DFT results

Q: What does HSE06@PBE give for ordered KSn$_{0.5}$Ge$_{0.5}$Cl$_3$ in Pm, #6?
A: The computed band gap is 3.86 eV.

Task: estimate the RPBE result for NaGe2N3 in Cmc21 (-2.25% uniaxial strain along [010]).
Answer: mean electronic relative permittivity 5.019 and long-wavelength refractive index (mean over directions) 2.240

Task: estimate the MACE-MPA-0 (machine-learned potential) result for an atomically thin sheet of SnGeRhVTe$_6$.
Answer: formation energy -0.24 eV/atom

Task: estimate the PBE result for α-GaPO4 in P3121 (-1.5% uniaxial strain along [11-20]).
Answer: energy relative to the unstrained cell 0.689 meV/atom and uniaxial stress, positive in tension -0.821 GPa

Q: What does PBE give for TaW$_2$Mo$_2$ in Fmm2, #42 (+1.5% shear strain between [001] and [100])?
A: The mean distance to the nearest neighbour is 2.725 Å, the shortest distance from W to its first shell of neighbours is 2.723 Å and the longest distance from W to its first shell of neighbours is 3.248 Å.

Task: estimate the LDA result for WNbS2Se2 in P-6m2.
Answer: density of states within about 0.2 eV of the Fermi level 0.486 states/eV per atom

Q: What does r2SCAN give for RuCuAl$_{12}$ in Amm2, #38 (at 2.5 GPa) (remark: without LO-TO splitting)?
A: The highest zone-center phonon is 452 cm-1.

Task: estimate the PBE0 result for GaAlN2 in P3m1 (+3% uniaxial strain along [0001], other dimensions held).
Answer: computed band gap 4.56 eV

Task: estimate the PBEsol result for MgIr$_4$O$_8$ in R3m, #160.
Answer: density 9.675 g/cm³, mean distance to the nearest neighbour 2.009 Å, lattice constant a 6.205 Å, lattice constant c 14.22 Å and mean distance from the Ir site to its first shell of neighbours 2.029 Å

Q: What does PET-OMat-S (machine-learned potential) give for ZrO$_2$ in P4$_2$/nmc, #137 (-1.5% uniaxial strain along [001])?
A: The volume is 11.4 Å³/atom.
Measurements on unstrained ZrO2 (P42/nmc) find a volume of 11.16 Å³/atom (diffraction).

Task: estimate the PBE result for PdCrO$_2$ in C2/m, #12.
Answer: density of states within about 0.4 eV of the Fermi level 0.327 states/eV per atom and largest spin moment on one atom 2.518 μB
In experiments on PdCrO2 (R-3m), the ordered moment is 2.2 μB (for Cr, at 2 K, by neutron diffraction, on a single crystal).

Task: estimate the GW (G0W0 from PBE) result for InGaO3 in R3c (+1.6% biaxial strain in the (0001) plane).
Answer: computed smallest direct gap 2.950 eV
Experimentally, unstrained InGaO3 (β-Ga2O3 type, C2/m) has a band gap of 3.3 eV (approximate).

Task: estimate the WC result for MgCdAl4O8 in F-43m.
Answer: computed band gap 3.49 eV

Q: What does PBEsol give for epsilon-LiV$_2$O$_5$?
A: The volume is 11.4 Å³/atom.
Measurements on LiV2O5 (Cmcm) find a volume of 12.53 Å³/atom (diffraction).

Task: estimate the SevenNet-l3i5 (machine-learned potential) result for Mn$_3$NiN in P$\bar{4}$m2, #115 (+2.4% biaxial strain in the (001) plane) (remark: doubtful).
Answer: volume 11.6 Å³/atom
In the lab, unstrained Mn3NiN (Pm-3m) shows a volume of 11.74 Å³/atom (diffraction).

Q: What does MS2 give for YScGaN$_3$ in Imm2, #44?
A: The computed smallest direct gap is 1.938 eV.

Q: What does LDA give for TiTaSi$_4$ in P2$_1$/m, #11 (-0.5% biaxial strain in the (001) plane)?
A: The volume is 14.0 Å³/atom.

Task: estimate the PBE+U result for GdRuAu2Cu8 in P63/mmc.
Answer: magnetic moment 0.59 μB/atom

Task: estimate the PET-OMat-S (machine-learned potential) result for In$_2$Al$_5$As$_5$Sb$_2$ in R3m, #160.
Answer: elastic constant C44 26.82 GPa

Task: estimate the HSE06@PBE result for CsSnClI$_2$ in Pmmm, #47.
Answer: computed band gap 2.34 eV

Q: What does SCAN give for PdNi in P$\bar{6}$m2, #187?
A: The density of states within about 0.2 eV of the Fermi level is 1.111 states/eV per atom, the mean Fermi velocity is 2.819 10⁵ m/s, the spin polarisation near the Fermi level is -76.25 % and the largest spin moment on one atom is 0.994 μB.

Task: estimate the PBEsol result for Hf$_2$ZrO$_6$ in P$\bar{3}$m1, #164 (at 5 GPa).
Answer: computed band gap 3.55 eV

Q: What does r2SCAN give for Zr$_2$WTiSi$_4$ in Pm, #6 (-0.8% uniaxial strain along [100])?
A: The longest distance from Si to its first shell of neighbours is 2.828 Å and the mean transverse strain is 0.209 %.

Task: estimate the r2SCAN+rVV10 result for ordered Ta$_{0.5}$Nb$_{0.5}$P in Pmm2, #25 (remark: doubtful).
Answer: density of states within about 0.2 eV of the Fermi level 0.087 states/eV per atom